Computed values

[LAK] tetragonal LaMn2Al2C [P4/mmm], neutral La vacancy, 24-atom cell, from the pure elements (remark: doubtful: it includes the strain energy of another functional's geometry): formation energy = 2.40 eV
[DFT (PBEsol)] cubic Ba2CaRuO6 (110) surface [Fm-3m], 11.7 Å film (remark: not the ground state): work function = 4.03 eV
[HSEsol] Ti2GaGe3 [Amm2]: density of states within about 0.4 eV of the Fermi level = 0.268 states/eV per atom
[r2SCAN meta-GGA] monoclinic Ba6O5F (010) surface [C2/m], 5.8 Å film: surface energy = 1.14 J/m²
[r2SCAN meta-GGA] orthorhombic Pb2SSe (100) surface [Fmmm], 10.6 Å film: mean distance to the nearest neighbour = 2.887 Å, distance between the film's outermost nuclei = 8.518 Å, shortest distance between two atoms = 2.807 Å
[rev-vdW-DF2] monoclinic NbTeI3 [P2/c]: calculated smallest direct gap = 0.444 eV
[HSE06 hybrid DFT] monoclinic KMo2O2Cl7 [C2/c], Cl-site Se (site 4 of 4), 1 in 14: substitution energy = 1.84 eV
[r2SCAN meta-GGA] tetragonal ScVFe2 (110) surface [P4/mmm], 6.2 Å film (remark: doubtful): work function = 4.01 eV
[HSE06 hybrid DFT] monoclinic KGeH3 [P2_1/m]: lattice constant a = 4.827 Å, lattice constant b = 5.454 Å, lattice constant c = 7.001 Å
[r2SCAN meta-GGA] rhombohedral Hf4ZrC4N [R3m], Zr-site Sn, 1 in 4: density of states within about 0.4 eV of the Fermi level = 0.147 states/eV per atom
[r2SCAN meta-GGA] Cd3Hg2Te5 [Cm]: lattice constant a = 8.039 Å, lattice constant b = 23.19 Å, lattice constant c = 4.643 Å
[r2SCAN meta-GGA] rhombohedral CdCr2SnO6 [R3], Cd-site Ga, 1 in 4: net spin moment of the cell = 24.93 μB, largest spin moment on one atom = 3.027 μB
[HSE06 hybrid DFT] Zr2Nb2WC5 [Cm], neutral Zr vacancy (site 1 of 2), 30-atom cell, from the pure elements (remark: doubtful: it includes the strain energy of another functional's geometry): formation energy = 6.96 eV
[MACE-MPA-0 (machine-learned potential)] tetragonal Hf3Pd5 (110) surface [P4/mmm], 4.8 Å film: surface energy = 1.38 J/m²
[PET-MAD-S 1.6 (machine-learned potential)] tetragonal Mg5Zn4 [I4/mmm]: elastic constant C44 = 23.51 GPa, Poisson's ratio (Hill average) = 0.351, longitudinal speed of sound in a polycrystal = 4.340 km/s, transverse speed of sound in a polycrystal = 2.081 km/s, elastic Debye temperature = 265.5 K
[HSE06 hybrid DFT] orthorhombic NbRhNi2 (001) surface [Pmmn], 9.2 Å film (remark: doubtful: it includes the strain energy of another functional's geometry): surface energy = 2.79 J/m²
[DFT-LDA] tetragonal SrScAs (101) surface [P4/nmm], 11.6 Å film (remark: doubtful: it includes the strain energy of another functional's geometry): surface energy = 0.83 J/m²
[LAK] tetragonal K2AuBr5 [I4mm]: hole mass (harmonic mean over directions) = 0.488 m_e
[HSEsol+SOC] orthorhombic In2BiTe (001) surface [Cmcm], 6.1 Å film: calculated band gap = 0.00 eV
[vdW-DF3-opt1] orthorhombic PdPtS4 [Fdd2]: density of states within about 0.4 eV of the Fermi level = 0.517 states/eV per atom
[HSE06 hybrid DFT] CaBiS2Cl [C2/m], (100) surface, 19.7 Å film: calculated smallest direct gap = 1.996 eV
[optB88-vdW] Mg3VO4 [Cmmm]: largest spin moment on one atom = 2.404 μB
[N12-SX] tetragonal K4AgCl5 (100) surface [I4], 9.5 Å film: calculated smallest direct gap = 4.662 eV
[MACE-MPA-0 (machine-learned potential)] cubic NaSrAs [F-43m]: volume = 30.6 Å³ per atom [expt.: NaSrAs (P-62m): volume = 27.04 Å³/atom (diffraction)]